{"compound": "MnSiO3 clinopyroxene", "method": "r2SCAN meta-GGA", "calculated minimum direct band gap [eV]": 2.65}
{"compound": "hexagonal Hg3AsS4Br", "space_group": "#186", "method": "optB88-vdW", "a [Å]": 7.579, "lattice parameter c [Å]": 9.339, "lab value": "a = 7.437, c = 9.347 Å (single crystal, 293 K, single-crystal X-ray diffraction)"}
{"compound": "sphene (CaTiSiO5)", "space_group": "#15", "method": "optB88-vdW", "incompressibility [GPa]": 130, "lab value": "bulk modulus 131.4 GPa (titanite structure, A2/a, isothermal, high-pressure phase, fit to data above 3.6 GPa, K' fixed at 4, high-pressure X-ray diffraction)"}
{"compound": "spinel MnFe2O4", "system": "on the r2SCAN+U structure", "method": "G₀W₀@r²SCAN+U", "calculated minimum direct band gap [eV]": 1.81}
{"compound": "tetragonal Mn2B", "space_group": "I4/mcm", "method": "RPBE", "spin moment per Mn atom [Bohr magnetons]": 1.61, "spin moment per B atom [Bohr magnetons]": 0.00}
{"compound": "beta-Ag2MoO4", "system": "on the r2SCAN structure", "method": "HSE06 with spin-orbit coupling", "calculated minimum direct band gap [eV]": 3.51, "lab value": "optical gap 3.38 eV (the highest of five samples, the lowest being 3.30 eV, at an unstated temperature, by diffuse reflectance, on a powder)"}
{"compound": "Sc5Ga3", "space_group": "P63/mcm", "method": "DFT (PBEsol)", "a [Å]": 8.013, "lattice parameter c [Å]": 5.858, "lab value": "a = 8.067, c = 6.036 Å (Si3Mn5 type)"}
{"compound": "B1 NaCl", "method": "PBE+D3", "a [Å]": 5.578, "lab value": "a = 5.64 Å (298 K)"}
{"compound": "NaCl-type KH", "method": "HSE06 hybrid DFT", "calculated bandgap energy [eV]": 4.50}
{"compound": "double perovskite Cs2NaFeCl6", "space_group": "#225", "method": "rVV10", "volume per atom [A^3/atom]": 27.4, "lab value": "volume 27.64 Å³/atom (300 K, diffraction)"}
{"compound": "cubic FeAl", "space_group": "#221", "method": "r²SCAN+D4, Reuss's bound, as under hydrostatic pressure", "incompressibility [GPa]": 104, "lab value": "bulk modulus 152 GPa (B2)"}
{"compound": "cubic Ru3Sn7", "space_group": "#229", "method": "r²SCAN0", "volume per atom [A^3/atom]": 20.1, "lab value": "volume 20.46 Å³/atom (293 K, diffraction)"}
{"compound": "B20 FeGe", "method": "r²SCAN0", "enthalpy of formation [eV atom⁻¹]": 0.19}
{"compound": "Ti2SnC MAX phase", "space_group": "#194", "method": "vdW-DF3-opt2", "volume per atom [A^3/atom]": 14.8}
{"compound": "tetragonal Zn3P2S8", "space_group": "#118", "method": "r²SCAN+D3", "enthalpy of formation [eV atom⁻¹]": -0.58}
{"compound": "orthorhombic LaAl", "space_group": "#63", "method": "r2SCAN meta-GGA", "cohesion energy [eV atom⁻¹]": 4.23}
{"compound": "1T-TiS2", "method": "B3LYP", "remark": "it relaxed far from the starting structure", "calculated minimum direct band gap [eV]": 1.51}
{"compound": "pyrope (Mg3Al2Si3O12)", "method": "r²SCAN0", "a [Å]": 11.379, "lab value": "a = 11.454 Å (pyrope (garnet), 296 K, X-ray diffraction)"}
{"compound": "TlCl", "space_group": "Pm-3m", "system": "on the r2SCAN+rVV10 structure", "method": "r²SCAN+rVV10 with independent particles and HSE06's gap", "electronic dielectric constant": 5.23, "lab value": "electronic permittivity 5.1 (CsCl type, infrared reflectivity oscillator fit)"}
{"compound": "monoclinic Ni3Sn4", "space_group": "#12", "method": "BLYP", "modulus of elasticity in shear (isotropic) [GPa]": 32.2, "polycrystalline elastic modulus E [GPa]": 84.5, "Poisson's ratio (polycrystalline average)": 0.312, "stiffness matrix element C11 [GPa]": 130, "stiffness matrix element C12 [GPa]": 50.7, "stiffness matrix element C13 [GPa]": 43.6, "lab value": "shear modulus 45 GPa, Young's modulus 133.3 GPa (298 K), Poisson's ratio 0.33 (static compression test)"}
{"compound": "tetragonal KBH4", "space_group": "#137", "method": "r2SCAN meta-GGA", "a [Å]": 4.684, "lattice parameter c [Å]": 6.568, "lab value": "a = 4.684, c = 6.571 Å (low-temperature tetragonal, below 197 K)"}
{"compound": "hexagonal K3SmGa3B12S12I", "space_group": "#182", "system": "on the r2SCAN structure", "method": "an optimally tuned hybrid", "remark": "4f levels left out", "calculated minimum direct band gap [eV]": 4.36, "lab value": "optical gap 2.35 eV (diffuse reflectance)"}
{"compound": "monoclinic ZrCl4", "space_group": "#13", "method": "RPBE", "remark": "it relaxed far from the starting structure", "volume per atom [A^3/atom]": 41.3, "lab value": "volume 27.82 Å³/atom (diffraction)"}
{"compound": "cubic Mg2Pb", "space_group": "#225", "system": "on the r2SCAN structure", "method": "r²SCANh", "calculated minimum direct band gap [eV]": 0.98}
{"compound": "chalcanthite (CuSO4·5H2O)", "system": "on the r2SCAN+rVV10 structure", "method": "r²SCAN+rVV10 with independent particles and HSE06's gap, where absorption reaches 1 per μm", "calculated Eg,opt [eV]": 4.58}
{"compound": "orthorhombic Tb4GaSbS9", "space_group": "#41", "method": "MS2", "volume per atom [A^3/atom]": 21.8, "lab value": "volume 21.94 Å³/atom (293 K, diffraction)"}
{"compound": "Nd10OSe14", "space_group": "I41/acd", "method": "vdW-DF3-opt2", "volume per atom [A^3/atom]": 25.2, "lab value": "volume 25.10 Å³/atom (293 K, diffraction)"}
{"compound": "L12 LuPt3", "method": "r²SCAN+rVV10", "enthalpy of formation [eV atom⁻¹]": -1.12}
{"compound": "zinc blende CdTe", "space_group": "#216", "method": "HSE06+D3", "TO phonon frequency at Γ [cm-1]": 150, "lab value": "zone-centre TO phonon 140 cm⁻¹ (cubic)"}
{"compound": "orthorhombic MoI2", "space_group": "#64", "method": "r²SCAN+U+rVV10", "a [Å]": 15.809, "lattice parameter b [Å]": 12.660, "lattice parameter c [Å]": 12.659, "lab value": "a = 15.803, b = 12.562, c = 12.562 Å (diffraction, on the paper's own axes)"}
{"compound": "monoclinic Ca2Mg5Si8O22(OH)2", "space_group": "#12", "system": "on the r2SCAN+rVV10 structure", "method": "r2SCAN meta-GGA", "remark": "of the electrons alone, at long wavelengths", "refractive index": 1.63, "refractive index anisotropy (Δn)": 0.0303, "lab value": "refractive index 1.62 (tremolite, at 589 nm, single value for birefringent crystal), size of the birefringence 0.027 (tremolite, at 589 nm, mean birefringence)"}
{"compound": "tetragonal Na2Ti2As2O", "space_group": "#139", "method": "vdW-DF-cx", "longitudinal velocity of sound [km/s]": 5.21, "vT [km/s]": 2.85, "θ_Debye [K]": 358}